Compound & Symmetry & System & Functional & Remark & Result & measured \\
\hline
orthorhombic Ca3Ag2Zn & Cmmm & - & rev-vdW-DF2 & doubtful: it includes the strain energy of another functional's geometry & E_form -0.30 eV atom⁻¹ & - \\
tetragonal Y2VPO8 & I-4m2 & F_O (next to 1 P), 1 of 24 replaced & PBEsol & - & substitutional energy 1.28 eV & - \\
tetragonal La2MnPt4Si3 & P-4m2 & Fe_Mn, 1 of 4 replaced & BEEF-vdW & not the ground state & electronic density of states near the Fermi level (within about 0.4 eV) 0.634 states/eV per atom; DOS spin polarization near EF -8.55 %; net spin magnetization integrated over the cell 14.6 μ_B; maximum site-projected spin moment 3.648 μ_B & - \\
MgRh3In2 & P4/mmm & - & PBEsol & - & E_form -0.48 eV atom⁻¹ & - \\
monoclinic Pt4SSe4Te3 & Cm & S_Pt (q = 0) (next to 5 Se and 1 Te), simulation box of 24 atoms & BEEF-vdW & - & electronic density of states near the Fermi level (within about 0.4 eV) 0.301 states/eV per atom & - \\
hexagonal WNi3 & P6_3/mmc & (0001) surface plane, 8.4 Å thick & PBEsol & - & electronic density of states near the Fermi level (within about 0.2 eV) 0.773 states/eV per atom & - \\
monoclinic Ga7PAs6 & Cm & Va_Ga (q = 0) (site 6 of 7), simulation box of 42 atoms & BLYP & doubtful & net spin magnetization integrated over the cell 0.007 μ_B; maximum site-projected spin moment 0.001 μ_B & - \\
orthorhombic ordered In0.5Al0.5N & Pmn2_1 & Va_N (q = 0) (site 2 of 4), simulation box of 32 atoms & r²SCAN+D4 & - & maximum site-projected spin moment 0.065 μ_B & - \\
tetragonal Ti6ZnSn & P4/mmm & - & r2SCAN & - & D_calc 5.767 g/cm^3; nearest-neighbor distance averaged over all atoms 2.843 Å; avg. distance from Sn to its 12 NNs 2.910 Å; avg. distance from Zn to its 12 NNs 2.858 Å & - \\
tetragonal Ir2PtNiAl4 & P4mm & - & r²SCAN+rVV10 & - & electronic density of states near the Fermi level (within about 0.2 eV) 0.242 states/eV per atom & - \\
tetragonal CsKS & P4/nmm & (100) surface plane, 12.6 Å thick & r²SCAN+D3(BJ) & - & surface energy per unit area 0.37 J/m2 & - \\
tetragonal MgHfZrZn & P4mm & (110) surface plane, 4.4 Å thick & r²SCAN+SOC & - & surface energy per unit area 1.46 J/m2 & - \\
cubic K2MnCl6 & Fm-3m & - & N12 & - & net magnetization 0.33 Bohr magnetons per atom & - \\
tetragonal W2IrRh & I4/mmm & Va_Ir (q = 0), 32-atom supercell, elemental reference states & r²SCAN+D3(BJ)+SOC & - & E_f 4.37 eV & - \\
monoclinic Ag2GeS3 & Cc & - & HSE06 & - & cell volume per atom 22.6 Å^3/atom & Ag2GeS3 (Cmc21): volume = 22.06 Å³/atom (diffraction) \\
orthorhombic Sc8BiSbSe6 & Cmmm & - & MS-PBEl & doubtful: it includes the strain energy of another functional's geometry & E_form -1.36 eV atom⁻¹ & - \\
rhombohedral PdNi7 & R-3m & - & MS-PBEl & - & electronic density of states near the Fermi level (within about 0.4 eV) 1.115 states/eV per atom; DOS spin polarization near EF -70.35 %; maximum site-projected spin moment 0.801 μ_B & - \\
tetragonal Ti2MoAl5 & P4/mmm & Va_Mo (q = 0), 32-atom supercell, elemental reference states & r²SCAN+SOC & - & E_f 0.83 eV & - \\
orthorhombic Sc3HfZr2Ru3Ir3 & Imm2 & - & LDA & - & electronic density of states near the Fermi level (within about 0.4 eV) 0.370 states/eV per atom & - \\
CsCl-type LaTl & Pm-3m & (110) surface, 13.9 Å film & mBEEF & - & work function φ 3.20 eV & - \\
NiCu3 & - & (001) film, thickness ≈ 13 Å, indexed as {10-10} in the underlying hexagonal cell, Fe substituted for the outermost Cu & PBEsol & - & work function φ 4.47 eV & - \\
tetragonal Ag3Te & I4/mmm & - & HSE06 & - & electronic density of states near the Fermi level (within about 0.2 eV) 0.110 states/eV per atom & - \\
tetragonal Fe3Pt2Ni5 & P4/mmm & Co_Ni (site 2 of 3), x_Co = 20% & SOGGA & - & electronic density of states near the Fermi level (within about 0.4 eV) 1.115 states/eV per atom; DOS spin polarization near EF -44.90 %; net spin magnetization integrated over the cell 12.75 μ_B; maximum site-projected spin moment 2.709 μ_B & - \\
monoclinic Tl3Al3Se4Te2 & Cm & - & GW (G0W0@HSE06) & - & calculated band gap Eg 0.81 eV & - \\
tetragonal Sc5ZrAu4 & P4/mmm & (110) surface plane, 9.4 Å thick & r²SCAN+SOC & - & work function φ 3.57 eV & - \\
Sr4MoWO8 & Cmmm & - & HSE06 & - & maximum site-projected spin moment 2.133 μ_B & - \\
ZrIrIn5 & P4/mmm & - & vdW-DF2 & - & electronic density of states near the Fermi level (within about 0.4 eV) 0.455 states/eV per atom & - \\
orthorhombic Ca2IrO4 & Cmmm & Ir_Ca (q = 0), simulation box of 28 atoms & MS-B86bl & - & electronic density of states near the Fermi level (within about 0.4 eV) 0.360 states/eV per atom & - \\
Cu21SiGe2 & Immm & - & WC & - & electronic density of states near the Fermi level (within about 0.4 eV) 0.263 states/eV per atom & - \\
trigonal Ba3MgTaNbO9 & P3m1 & Ba_i (q = 0), 30-atom supercell, elemental reference states & PET-OMat-S (machine-learned potential) & - & E_f 7.93 eV & - \\
HfNb4MoN6 & R3 & - & rSCAN & - & electronic density of states near the Fermi level (within about 0.4 eV) 0.193 states/eV per atom & - \\
tetragonal MgV2O4 & I4_1/amd & Mn_Mg, 1 of 4 replaced & r²SCAN+rVV10 & not the ground state & electronic density of states near the Fermi level (within about 0.4 eV) 0.436 states/eV per atom; DOS spin polarization near EF 99.53 %; net spin magnetization integrated over the cell 21 μ_B; maximum site-projected spin moment 4.144 μ_B & - \\